{"formula": "Y3IrAl3SnGe", "sg": "P-6", "case": "-0.75% uniaxial strain along [11-20]", "xc": "DFT-PBEsol", "D(E) averaged from about 0.2 eV below to about 0.2 eV above EF [states/eV per atom]": 0.258, "energy difference ΔE with respect to the unstrained lattice [meV/atom]": 0.471, "uniaxial stress (tension positive) [GPa]": -1.012}
{"formula": "Pd7Pt", "sg": "Cmmm", "xc": "DFT-r2SCAN", "cell volume per atom [Å³ per atom]": 15.0}
{"formula": "Nb8V", "sg": "I4/mmm", "case": "-1.6% uniaxial strain along [001]", "xc": "DFT-r2SCAN", "D(E) averaged from about 0.2 eV below to about 0.2 eV above EF [states/eV per atom]": 1.413, "energy difference ΔE with respect to the unstrained lattice [meV/atom]": 2.136, "uniaxial stress (tension positive) [GPa]": -2.343}
{"formula": "AlAg6Li", "sg": "P4/mmm", "xc": "SevenNet-l3i5 (machine-learned potential)", "elastic stiffness constant C44 [GPa]": 27.36, "Poisson's ratio (Hill)": 0.379, "polycrystalline longitudinal elastic wave velocity vl [km s⁻¹]": 3.681, "polycrystalline transverse sound velocity [km s⁻¹]": 1.627, "Debye temperature ΘD from the average sound velocity [K]": 211.8}
{"formula": "Sr2Pd2Al", "sg": "Fdd2", "case": "+2% biaxial strain in the (001) plane", "lab value": "unstrained Sr2Pd2Al (Fdd2): volume = 24.52 Å³/atom (293 K, diffraction)", "xc": "PET-OMat-S (machine-learned potential)", "cell volume per atom [Å³ per atom]": 25.7}
{"formula": "Ga4NAs3", "sg": "Pmm2", "xc": "DFT-HSE06", "remark": "doubtful: it includes the strain energy of another functional's geometry", "E_form [eV atom⁻¹]": -0.32}
{"formula": "Zr6Ag7F31", "sg": "R-3", "case": "-1% [11-20] uniaxial strain", "xc": "evGW0@r2SCAN", "calculated direct gap Eg,dir [eV]": 6.301}
{"formula": "RuLaNaCsO6", "sg": "F-43m", "xc": "DFT-PBEsol", "cell volume per atom [Å³ per atom]": 15.3}
{"formula": "Hg2CdS2Se", "sg": "R3m", "xc": "vdW-DF-cx", "incompressibility [GPa]": 56}
{"formula": "Ni6CuAgGa4", "sg": "I4/mmm", "case": "+2% biaxial strain in the (100) plane", "xc": "DFT-r2SCAN", "D(E) averaged from about 0.4 eV below to about 0.4 eV above EF [states/eV per atom]": 0.487, "energy difference ΔE with respect to the unstrained lattice [meV/atom]": 7.764, "mean biaxial stress (tension positive) [GPa]": 4.889}
{"formula": "Pt4Ce3Ge2Si2", "sg": "Immm", "case": "P = 6 GPa", "xc": "MS-B86bl", "maximum spin magnetic moment on a single atom [μ_B]": 0.557}
{"formula": "AuNaTe2", "sg": "C2/m", "case": "(001) in-plane biaxial strain of +2%", "xc": "DFT-r2SCAN", "cell volume per atom [Å³ per atom]": 32.3}
{"formula": "ordered GaCl0.5Br2.5", "sg": "Pm", "xc": "PET-OMat-S+D3(BJ) (machine-learned potential)", "lowest q = 0 optical phonon frequency ν_opt (minus sign if imaginary) [cm^-1]": 31.21}
{"formula": "Ni9FeNb2", "sg": "P4/mmm", "xc": "MACE-MPA-0 (machine-learned potential)", "elastic stiffness constant C44 [GPa]": 105.9, "Poisson's ratio (Hill)": 0.316, "polycrystalline longitudinal elastic wave velocity vl [km s⁻¹]": 6.070, "polycrystalline transverse sound velocity [km s⁻¹]": 3.152, "Debye temperature ΘD from the average sound velocity [K]": 456.9}
{"formula": "sodium oxide (Na2O)", "sg": "Fd-3m", "case": "(111) in-plane biaxial strain of -1%", "xc": "DFT-PBEsol", "energy difference ΔE with respect to the unstrained lattice [meV/atom]": 0.473, "mean biaxial stress (tension positive) [GPa]": -0.184}
{"formula": "MnNb3", "sg": "P4/nmm", "xc": "DFT-PBEsol", "remark": "not the ground state", "net magnetization [μ_B/atom]": 0.16}
{"formula": "UFeAs2", "sg": "P4/nmm", "case": "+1% uniaxial strain along [100]", "xc": "MS-B86bl", "D(E) averaged from about 0.2 eV below to about 0.2 eV above EF [states/eV per atom]": 1.251, "spin polarisation near the Fermi level [%]": 36.28, "maximum spin magnetic moment on a single atom [μ_B]": 0.725}
{"formula": "ScTi2Mn3", "sg": "P4/mmm", "xc": "PBEsol+DMFT", "largest long-lived d-shell local moment in the paramagnetic state [μ_B]": 1.032, "instantaneous d-shell moment (maximum over sites) [μ_B]": 2.187, "mass enhancement m*/m": 1.873}
{"formula": "NiBa3O4", "sg": "R-3c", "xc": "HLE16", "maximum spin magnetic moment on a single atom [μ_B]": 1.238}
{"formula": "SnSiO4", "sg": "F-43m", "xc": "QSGW", "calculated direct gap Eg,dir [eV]": 8.217}
{"formula": "PbAl8", "sg": "I4/mmm", "xc": "SevenNet-l3i5 (machine-learned potential)", "cell volume per atom [Å³ per atom]": 18.5}
{"formula": "TiNb2N3", "sg": "Immm", "case": "(100) in-plane biaxial strain of -3%", "xc": "DFT-r2SCAN", "cell parameter a [Å]": 3.132, "b lattice parameter [Å]": 4.217, "c-axis lattice parameter [Å]": 9.052, "density ρ [g/cm³]": 7.659, "mean nearest-neighbour distance [Å]": 2.106, "minimum first-shell coordination distance d_min of Nb [Å]": 2.116}
{"formula": "Li3Ti5", "sg": "P4/mmm", "xc": "DFT-PBEsol", "E_form [eV atom⁻¹]": 0.21}
{"formula": "Au3ZnMn2", "sg": "Cmmm", "xc": "DFT-r2SCAN", "net magnetization [μ_B/atom]": 0.00}
{"formula": "CaLaSeS", "sg": "P4mm", "xc": "DFT-PBEsol", "incompressibility [GPa]": 70}
{"formula": "MoMgN2", "sg": "P-6m2", "lab value": "MoMgN2 (P63/mmc): volume = 9.68 Å³/atom (298 K, diffraction)", "xc": "DFT-r2SCAN", "cell volume per atom [Å³ per atom]": 10.0}
{"formula": "SnGa", "sg": "P-6m2", "xc": "DFT-HSE06", "remark": "doubtful: it includes the strain energy of another functional's geometry", "E_form [eV atom⁻¹]": 0.15}
{"formula": "ordered AlTa0.5Nb0.5O4", "sg": "Cm", "case": "(100) in-plane biaxial strain of -2%", "xc": "DFT-r2SCAN", "orientationally averaged effective hole mass (harmonic average) [m0]": 3.031, "energy difference ΔE with respect to the unstrained lattice [meV/atom]": 11.24, "mean biaxial stress (tension positive) [GPa]": -7.505}
{"formula": "C2ClNO", "sg": "P-1", "xc": "SevenNet-0+D3(BJ) (machine-learned potential)", "remark": "doubtful: it relaxed to a cell whose proportions differ from the given one's by over 8%", "cell volume per atom [Å³ per atom]": 14.9}
{"formula": "sulphur dioxide (SO2)", "sg": "Aea2", "case": "P = 1.5 GPa", "xc": "HSE12s", "calculated Eg [eV]": 4.35}
{"formula": "ZnBa", "sg": "Pnma", "xc": "WC", "remark": "doubtful: it includes the strain energy of another functional's geometry", "E_form [eV atom⁻¹]": -0.07}
{"formula": "TaBiBa2O6", "sg": "Pmm2", "xc": "MACE-MPA-0 (machine-learned potential)", "cell volume per atom [Å³ per atom]": 18.5}